MACE-MPA-0 (machine-learned potential) predicts that BaFeCoAs2 [I-4m2] has a ΔHf of -0.58 eV per atom. Experimentally, Ag2Y (I4/mmm) has a formation enthalpy of -79.8 kJ/mol (high-temperature direct synthesis calorimetry). PW91 predicts that Ag₂Y [I4/mmm] (remark: doubtful: it includes the strain energy of another functional's geometry) has a ΔHf of -0.30 eV per atom.